{"compound": "(1 0 0)-oriented Bi₂F₂OSr₂Ti₂ surface", "space_group": "#139", "system": "4.1 Å film", "method": "DFT (LDA)", "electron affinity (EA) [eV]": 3.27}
{"compound": "Mo₆Ta₂W", "space_group": "#12", "method": "DFT-r2SCAN", "a-axis lattice constant [angstrom]": 13.14, "b-axis length [angstrom]": 4.492, "c-axis length [angstrom]": 5.279, "ρ [g/cc]": 12.84, "average distance from each atom to its closest neighbor [angstrom]": 2.736, "cell angle beta (conventional cell) [degrees]": 111.4}
{"compound": "AgCo₆Cu", "space_group": "#25", "method": "DFT-PBEsol", "bulk modulus B_0 [GPa]": 202}
{"compound": "(0 0 1)-oriented PdScSi surface", "space_group": "#62", "system": "14.9 Å film", "method": "DFT-HSE06", "theoretical energy band gap [eV]": 0.00, "observed": "bulk PdScSi (Pnma): band gap 0 eV (a metal, no gap)"}